Calculated properties

PET-MAD-S 1.6 (machine-learned potential) run on Ti2ZnN [P63/mmc], +2% biaxial strain in the (0001) plane, other dimensions held finished: lowest optical phonon at the zone centre (negative if imaginary) = 78.32 cm⁻¹
PBEsol run on MoMgSrRaO6 [F-43m, No. 216], lattice fixed to that of BaSrMgMoO6 finished: lowest optical phonon at the zone centre (negative if imaginary) = -37.10 cm⁻¹, mean electronic relative permittivity = 4.965, long-wavelength refractive index (mean over directions) = 2.228, birefringence (extraordinary less ordinary index) = 0.000
PET-OMat-S (machine-learned potential) run on Sn2Ru [I4/mcm, No. 140], (100) plane strained biaxially by +0.8% finished: lowest optical phonon at the zone centre (negative if imaginary) = 80.25 cm⁻¹
r2SCAN run on cubic spinel Ge3N4, at 10 GPa finished: lowest optical phonon at the zone centre (negative if imaginary) = 161.3 cm⁻¹, mean electronic relative permittivity = 6.056, long-wavelength refractive index (mean over directions) = 2.461, birefringence (extraordinary less ordinary index) = 0.000; vs measured: Ge3N4 (Fd-3m) at ambient pressure: refractive index 2.4 (Brillouin scattering combined with laser ultrasonics)
PET-OMat-S (machine-learned potential) run on CoTi3 [P63/mmc, No. 194], lattice fixed to that of Ti3Ga finished: lowest optical phonon at the zone centre (negative if imaginary) = -145.4 cm⁻¹
HSE06+D3 run on InCl2Br [C2/m, No. 12] finished: lowest optical phonon at the zone centre (negative if imaginary) = 54.69 cm⁻¹
MACE-MPA-0 (machine-learned potential) run on AuGaTe2 [I-42d], +3.6% uniaxial strain along [110], other dimensions held finished: lowest optical phonon at the zone centre (negative if imaginary) = 23.76 cm⁻¹
r2SCAN run on 4H-SiC [P63mc, No. 186], at 5 GPa finished: lowest optical phonon at the zone centre (negative if imaginary) = 200.6 cm⁻¹, mean lattice thermal conductivity at 300 K = 475.2 W/(m K), lattice thermal conductivity across the c axis at 300 K = 509.1 W/(m K), lattice thermal conductivity along the c axis at 300 K = 407.3 W/(m K), mean lattice thermal conductivity at 300 K with a single isotope of each element = 543.3 W/(m K); vs measured: SiC (4H, P63mc) at ambient pressure: thermal conductivity 5 W/(cm K), thermal conductivity 471 W/(m K) (single crystal, in the basal plane, 300 K, semi-insulating), thermal conductivity 345 W/(m K) (single crystal, along c, 300 K, semi-insulating)
PBEsol run on WC-type RuB, (10-10) plane strained biaxially by +2% finished: lowest optical phonon at the zone centre (negative if imaginary) = 517.2 cm⁻¹
rigid-ion Morse (force field) run on rutile SnO2, -3% axial strain in the [001] direction finished: lowest optical phonon at the zone centre (negative if imaginary) = 169.2 cm⁻¹
vdW-DF2 run on Sn2HfSe6 [C2/m, No. 12] finished: lowest optical phonon at the zone centre (negative if imaginary) = 19.60 cm⁻¹
r2SCAN run on HfHgLaSb3 [P21/m, No. 11] finished: lowest optical phonon at the zone centre (negative if imaginary) = 35.81 cm⁻¹
HSE06 run on Ta2RhAl3 [P63/mmc] finished: lowest optical phonon at the zone centre (negative if imaginary) = 75.71 cm⁻¹
r2SCAN run on Zn2SrRbKSe4 [Cm, No. 8] finished: lowest optical phonon at the zone centre (negative if imaginary) = 49.20 cm⁻¹, mean electronic relative permittivity = 4.447, long-wavelength refractive index (mean over directions) = 2.109
PBEsol run on HfSnGe2O8 [Cm] finished: lowest optical phonon at the zone centre (negative if imaginary) = 87.17 cm⁻¹, mean electronic relative permittivity = 4.187, long-wavelength refractive index (mean over directions) = 2.046
HSEsol run on AlAuZr [P63/mmc, No. 194] finished: lowest optical phonon at the zone centre (negative if imaginary) = -125.8 cm⁻¹